Calculated properties

| Compound | Symmetry | Case | Theory | Remark | Result | expt. |
|---|---|---|---|---|---|---|
| TiHf2Sr3O9 | P4/mmm | - | PBEsol | - | formation energy -3.40 eV/atom | - |
| cubic perovskite SnPbO3 | Pm-3m | - | r2SCAN | - | volume 13.4 Å³/atom | SnPbO3 (Fd-3m): volume 15.39 Å³/atom (diffraction) |
| TaTiC | P3m1 | - | SevenNet-l3i5 (machine-learned potential) | - | lowest optical phonon at the zone centre (negative if imaginary) 182.6 cm⁻¹ | - |
| CdZn2SeTe2 | Cm | +1.2% biaxial strain in the (010) plane | PBEsol | - | mean electron effective mass 0.07 m_e | - |
| CdBa2HgO4 | P4/mmm | - | PBEsol | doubtful | density 6.683 g/cm³ | - |
| alpha-PbCsI3 | Pm-3m | - | PBEsol | - | Poisson's ratio (Hill average) 0.312; longitudinal speed of sound in a polycrystal 2.366 km/s; transverse speed of sound in a polycrystal 1.236 km/s; elastic Debye temperature 112.5 K | - |
| TaMoAs3 | C2/m | - | PET-MAD-S 1.6 (machine-learned potential) | - | bulk modulus 108 GPa | - |
| ZrHf3O8 | Pm-3m | - | r²SCAN+rVV10 | - | formation energy -3.89 eV/atom | - |
| Ge3Si | P6_3mc | - | MS2 | - | computed smallest direct gap 0.651 eV | - |
| Pt2Sn2S7Se | Cm | - | r²SCAN+D3(BJ) | - | lattice constant a 13.18 Å; lattice constant b 3.617 Å; lattice constant c 12.47 Å; density 5.937 g/cm³; mean distance to the nearest neighbour 2.453 Å; β of the conventional cell 118.8 ° | - |
| Sn2InKO6 | P4/mmm | pressurized to 5 GPa | r2SCAN | - | lattice constant a 3.994 Å; lattice constant c 7.921 Å; density 6.405 g/cm³; mean distance to the nearest neighbour 2.140 Å; mean distance from the Sn site to its 6 nearest neighbours 2.008 Å | - |
| Cu2Se | Pn-3m | pressurized to 4.5 GPa | PBEsol | - | computed smallest direct gap 1.557 eV | Cu2Se (fluorite, Fm-3m) at ambient pressure: band gap 1.2 eV (300 K, direct, uncertain) |
| GaInSc2O6 | R3 | - | r2SCAN | - | mean electron effective mass 0.41 m_e | - |
| NiNaK2As2 | Ibam | - | PBE | - | lattice constant a 6.910 Å; lattice constant b 14.53 Å; lattice constant c 6.426 Å | - |
| PtS2 | P-3m1 | +2% biaxial (0001) strain at constant perpendicular cell length | MACE-MPA-0+D3(BJ) (machine-learned potential) | doubtful: it relaxed to a cell whose proportions differ from the given one's by over 8%; without LO-TO splitting | highest zone-center phonon frequency 313 cm-1 | PtS2 (P-3m1): highest zone-centre phonon 343 cm⁻¹ (film, Raman) |
| C | - | 2D form, uniaxially strained in-plane by +4%, normal to a shortest lattice vector, remaining dimensions unchanged | CHGNet 0.3.0 (machine-learned potential) | without LO-TO splitting | highest zone-center phonon frequency 1135 cm-1 | - |